- Ti2CuGe (P4/mmm): r²SCAN electronic DOS in a window of about ±0.2 eV centered on the Fermi energy 0.922 states/eV per atom, average vF 2.685 10⁵ m/s
- Ga2SeTe2 (Imm2), at 8 GPa: HLE17 calculated minimum direct band gap 1.280 eV; vs experiment: Ga2SeTe2 (defect zincblende, vacancies without long-range order, F-43m) at ambient pressure: band gap 1.27 eV (optical transmission and reflectance)
- Ti3S4Te2 (P3m1): HSE06+D3(BJ) mean atomic volume 20 Å³ per atom
- Ta2GaC MAX phase, +2.4% (0001) biaxial strain: r²SCAN electronic DOS in a window of about ±0.2 eV centered on the Fermi energy 0.403 states/eV per atom, energy difference ΔE with respect to the unstrained lattice 14.98 meV/atom, mean in-plane stress (negative in compression) 6.645 GPa
- CdI2-type SiS2 (P-3m1), uniaxially strained by +0.5% along [11-20]: rVV10 mean atomic volume 19 Å³ per atom; vs experiment: unstrained SiS2 (I-42d): volume 21.34 Å³/atom (diffraction)
- Rh3Al (I4/mmm): GGA-PBEsol (ρλ)_ab 14.54 10⁻¹⁶ Ω m², ρλ along the c-axis 17.26 10⁻¹⁶ Ω m²
- Lu2TiO5 (Cmcm): vdW-DF-C09 calculated electronic band gap 3.0 eV
- Mg3BeS2Se2 (R3m): r²SCAN hole effective mass mh* harmonically averaged over directions 0.660 m_0
- HfZr3N (Pm-3m): GGA-PBEsol ΔHf -0.8 eV per atom
- Ba2ZrPdO6 (Fm-3m): HSE calculated electronic band gap 2.7 eV
- Pd2AgGa (I4/mmm): r²SCAN calculated electronic band gap 0.0 eV
- Be2CuInTe4 (I-42m): r²SCAN me* 0.34 m_0
- TiSe2 (Pbcn), -2.4% biaxial strain in the (001) plane: r²SCAN (remark: doubtful) electronic DOS in a window of about ±0.4 eV centered on the Fermi energy 0.375 states/eV per atom
- Ba2YAu5S6 (C2/m), fixed Ba2YAg5S6 cell: GGA-PBEsol lowest optical phonon frequency at Γ (imaginary shown as negative) -26.30 cm^-1
- GeTeH2 (Cm): r2SCAN+rVV10 density 3.421 g/cm³, mean distance to the closest neighbouring atom 1.739 Å, cell parameter a 6.753 Å, unit-cell parameter b 3.898 Å, angle β between the conventional lattice vectors a and c 107.9 °, Te-site bond length averaged over the 3 nearest neighbours 2.732 Å
- TaCu2In (Fm-3m), on the lattice of TaOs2In: r²SCAN electronic DOS in a window of about ±0.2 eV centered on the Fermi energy 0.462 states/eV per atom, average vF 3.888 10⁵ m/s
- Nb2V3Al (R-3m): HSE12s calculated electronic band gap 0.0 eV
- Al5P2AsBi2 (C2): AFQMC cohesive energy 3.697 eV per atom
- LaYO3 (P-6m2): PET-MAD-S 1.6 (machine-learned potential) mean atomic volume 21 Å³ per atom
- CuAlF6 (R-3): PBEsol+D3(BJ) largest on-site spin moment 1.132 μ_B
- FrYSe2 (R-3m): r²SCAN hole effective mass mh* harmonically averaged over directions 0.500 m_0
- SnZn3Se2Te2 (Amm2): DFT-LDA lowest optical phonon frequency at Γ (imaginary shown as negative) 30.52 cm^-1
- Sr2CuPbTe4 (P2/m): optPBE-vdW ΔHf -0.8 eV per atom
- ordered Sn0.5Ge0.5O2 (I-4m2), -2.4% (001) biaxial strain: GW (G₀W₀@r2SCAN) calculated minimum direct band gap 4.285 eV